Computed values

hafnium oxysulfide (HfOS) in P63mc / hybrid DFT (HSE06) / calculated band gap: 2.98 eV
La2PdSe4 in P21/c / r2SCAN+rVV10 / calculated band gap: 0.58 eV
LuMnGe in P4/nmm / DFT (r2SCAN) / calculated band gap: 0.00 eV
K4TeO5 in I4 / hybrid DFT (HSE06) / calculated band gap: 3.57 eV
Pb2InBr3Cl2 in I4cm / r2SCAN+rVV10 / calculated band gap: 2.93 eV
BaMg2Cd6 in R-3m / DFT (r2SCAN) / calculated band gap: 0.00 eV
Li3La3Bi4 in I-43d / hybrid DFT (HSE06) / calculated band gap: 0.60 eV
Li2CO3 in C2/m / r2SCAN+rVV10 / calculated band gap: 5.70 eV; vs measured: Li2CO3 (C2/c): optical gap 7.5 eV (roughly, between 7.1 and 7.6 eV by the onset's assumed shape, at 295 K, by reflection electron energy loss spectroscopy)
LiRaSF in P4/nmm / DD-r2SCANH with spin-orbit coupling / calculated band gap: 5.81 eV
TlRhSnBr6 in R3 / hybrid DFT (HSE06) / calculated band gap: 2.23 eV
Cu2ZnTcO6 in Cmmm / DFT (r2SCAN) / calculated band gap: 0.00 eV
Tl2AgGaF6 in R-3 / hybrid DFT (HSE06) / calculated band gap: 4.79 eV